PET-OMAD-S+D3(BJ) (machine-learned potential) run on InPS3Se (space group P1) finished: average volume per atom = 23 Å^3/atom
DFT-r2SCAN run on SrGa₂Te₄ (space group Cccm) finished: average volume per atom = 34 Å^3/atom; vs measured: volume = 32.54 Å³/atom (diffraction)
DFT-r2SCAN run on ScGaN₂ (space group P3m1), -1.5% uniaxial strain along [1-100] finished: E_strained − E_unstrained = 1.729 meV per atom, stress along the uniaxial loading direction (positive for tension) = -2.733 GPa
DFT (LDA) run on In2Ga2S5Se (space group C2) finished: average volume per atom = 20 Å^3/atom
DFT-HSE06 run on InYO₂ (space group P6₃/mmc) (remark: without LO-TO splitting) finished: maximum zone-center phonon frequency (no LO-TO splitting) = 569 1/cm
DFT (LDA) run on HfTiCN (space group P6̄m2) finished: DOS near EF (about ±0.2 eV) = 0.328 states/eV per atom
DFT-HSE06 run on NaAlNH (space group P6₃mc) (remark: without LO-TO splitting) finished: maximum zone-center phonon frequency (no LO-TO splitting) = 1660 1/cm
DFT-PBEsol run on ZrSnGe₂O₈ (space group Imm2) finished: enthalpy of formation = -2.1 eV/atom
optB86b-vdW run on Mo₂WB₆ (space group R3̄m) finished: average volume per atom = 9 Å^3/atom
DFT-r2SCAN run on Sr₄ZrPb₃O₁₂ (space group P1̄) finished: mean electronic dielectric constant ε∞ = 5.061, mean long-wavelength refractive index = 2.250
DFT-PBEsol run on Cu₃Zn (space group I4/mmm) finished: electron-phonon resistivity at 300 K = 3 μΩ·cm
DFT-PBEsol run on LiAg₂BiCl₆ (space group R3) finished: conduction-band effective mass = 0.81 m₀
TM run on InGa₂N₃ (space group Imm2), at 7.5 GPa finished: average volume per atom = 12 Å^3/atom
HISS run on Lu₃ScB₈ (space group P6/mmm) finished: average volume per atom = 11 Å^3/atom
DFT-r2SCAN run on Al3GaPAs2Sb (space group P1) finished: average volume per atom = 24 Å^3/atom
DFT-r2SCAN run on FePdCu₂ (space group P4mm) finished: magnetic moment per atom = 0.8 Bohr magnetons per atom